In the lab, Sm2O2Se (P-3m1) shows a volume of 18.36 Å³/atom (diffraction). Sm2O2Se in P-3m1, no. 164 was studied in PBEsol, where its average volume per atom equals 18 Å3/atom.
Within rVV10, C12H12S4 in P21/c, no. 14 (pressure: 4 GPa) is found to have a direction-averaged hole mass mh (harmonic mean) of 0.678 mₑ.
Zr2OF5 in I4/mmm, no. 139 was studied in LAK (remark: doubtful: it includes the strain energy of another functional's geometry), where its ΔEf equals -3.9 eV/atom.
Within HSE06, intermetallic MnIrPt6 in I4/mmm, no. 139 is found to have a calculated E_gap of 0.0 eV.
intermetallic FeRh2Zn in P4/mmm, no. 123 was studied in WC, where its orbital magnetic moment μL of the most magnetic species equals 0.080 μB.
the tantalum niobium boride Ta2NbB4 in Immm, no. 71 was studied in MS-B86bl, where its density of states within about 0.2 eV of the Fermi energy equals 0.270 states/eV per atom.
Within r2SCAN+rVV10, C6H9BrN2Se2 in C2/c (remark: doubtful: it includes the strain energy of another functional's geometry) is found to have a ΔEf of 0.0 eV/atom.
ordered PtS0.2Se1.6Te0.2 in P3m1, no. 156 (under biaxial strain of +2.25% in the (0001) plane) was studied in GFN1-xTB (tight binding), where its density of states within about 0.4 eV of the Fermi energy equals 0.354 states/eV per atom.
Within TPSS, W2FeB2 in P4/mbm (+1.5% uniaxial strain along [001], other dimensions held) is found to have a density of states within about 0.2 eV of the Fermi energy of 0.458 states/eV per atom, a spin polarization near EF of -34.28 %, a maximum local spin moment of 1.635 μB, a strain energy Es of 3.666 meV per atom and a uniaxial stress (tension positive) of 7.531 GPa.
Within rVV10, VPtSe2Te2 in P-3m1, no. 164 (using the TaPtSe2Te2 cell parameters) is found to have a density of states within about 0.2 eV of the Fermi energy of 0.538 states/eV per atom, a spin polarization near EF of 73.52 %, a polycrystalline shear modulus in the Voigt-Reuss-Hill approximation of 12.81 GPa, a Young's modulus (Voigt–Reuss–Hill average) of 33.48 GPa, a C11 of 86.35 GPa and a C12 of 44.38 GPa.
Experiment gives NiO (Fm-3m) an ordered moment of 1.94 μB (for Ni, at 2 K, by neutron diffraction, on a powder). Within HSEsol, NiO in I4/mmm (spins parallel) is found to have a maximum local spin moment of 1.727 μB.
ordered Ta0.2Nb0.8Ru in P2/m, no. 10 (+1.6% [001] uniaxial strain) was studied in PBEsol (remark: doubtful), where its strain energy Es equals 2.767 meV per atom.
Within PBEsol, intermetallic Co5RhPt2 in P3m1, no. 156 is found to have a ΔEf of 0.0 eV/atom.
intermetallic V2AuAl in I4/mmm, no. 139 was studied in PBEsol (remark: doubtful), where its average electron speed at the Fermi level equals 3.372 10⁵ m/s.
Within r2SCAN, the lead zinc tin sulfide Pb2ZnSn3S6 in C2/m, no. 12 (remark: doubtful) is found to have a direction-averaged hole mass mh (harmonic mean) of 0.347 mₑ.
Within HSEsol, the chromium indium phosphide Cr6InP in Pm-3, no. 200 (using the Cr6AlP cell parameters) is found to have a Poisson's ratio (Voigt–Reuss–Hill average) of 0.307, a polycrystalline longitudinal sound velocity of 7.678 km s⁻¹, a speed of sound (shear waves, polycrystal) of 4.051 km s⁻¹ and a Debye temperature ΘD from the average sound velocity of 609.3 K.
Within r2SCAN, ordered CuZn0.5Cd0.5GaS3 in P1, no. 1 (under biaxial strain of -1.2% in the (001) plane) is found to have a direction-averaged hole mass mh (harmonic mean) of 0.509 mₑ, a strain energy Es of 2.785 meV per atom and a direction-averaged in-plane stress σip (positive for tension) of -1.910 GPa.
the yttrium lutetium lanthanum oxide YLuLa2O6 in P-3m1, no. 164 was studied in PBEsol, where its extinction coefficient at 193 nm equals 1.299.
intermetallic CuInSn in P4mm, no. 99 (pressure: 2 GPa) was studied in PBEsol, where its average volume per atom equals 20 Å3/atom.
the calcium indium iodide CaInI3 in Cmcm, no. 63 was studied in r2SCAN (remark: doubtful: it includes the strain energy of another functional's geometry), where its energy per atom referenced to the R3m structure equals -64.75 meV per atom.
In experiments on unstrained Cr3Ge (cubic, Pm-3n), the density is 7.28 g/cm³. Within PBEsol, the chromium germanide Cr3Ge in Fm-3m, no. 225 (under biaxial strain of -0.5% in the (111) plane) is found to have a unit-cell edge length a of 5.743 Å, a density of 8.017 g cm⁻³, a mean nearest-neighbour (NN) spacing of 2.482 Å, a min. Ge–1NN distance of 2.483 Å, a maximum first-shell Ge–neighbour separation r_max of 2.498 Å and an ε⊥ (normal to the (111) plane) of 0.352 %.
Within SevenNet-0 (machine-learned potential), AlCoNiCu in Pmmm (remark: doubtful: it relaxed to a cell whose proportions differ from the given one's by over 8%) is found to have a lowest q = 0 optical phonon frequency ν_opt (minus sign if imaginary) of 136.8 cm-1.
Within HSE06, the europium copper phosphide EuCu4P3 in P4/mmm, no. 123 is found to have a density of states within about 0.2 eV of the Fermi energy of 0.216 states/eV per atom, a spin polarization near EF of -1.48 %, a polycrystalline shear modulus in the Voigt-Reuss-Hill approximation of 58.49 GPa, a Young's modulus (Voigt–Reuss–Hill average) of 146.6 GPa, a C11 of 184.5 GPa and a C12 of 39.14 GPa.
Within HSE06, PbCd2SeTe2 in P3m1, no. 156 (pressure: 0.5 GPa) is found to have a calculated E_gap of 1.1 eV.
Rh2CoGe in I4/mmm (on the lattice of Rh2CoSn) was studied in HSE06, where its calculated E_gap equals 0.0 eV.
Within HSE06+D3, POI3 in Pmn21, no. 31 (+1% [001] uniaxial strain) is found to have an average volume per atom of 41 Å3/atom.
Within LDA, intermetallic MoNi4 in I4/m, no. 87 is found to have a density of states within about 0.2 eV of the Fermi energy of 1.020 states/eV per atom.
CaPbAg4Ge2S8 in P222, no. 16 was studied in r2SCAN, where its average volume per atom equals 22 Å3/atom.
C4H5N3Te in P-1, no. 2 was studied in r2SCAN+D3(BJ), where its ΔEf equals 0.0 eV/atom.
Within PET-OMat-S (machine-learned potential), intermetallic Mn6PtPd in Fm-3m, no. 225 is found to have a K0 of 60 GPa.
Al6N5Sb in R3, no. 146 was studied in vdW-DF2, where its CBM effective mass equals 0.20 mₑ.
Ba3Au2Zn2P4 in P-3m1 (at 6 GPa) was studied in HSE06, where its density of states within about 0.4 eV of the Fermi energy equals 0.098 states/eV per atom.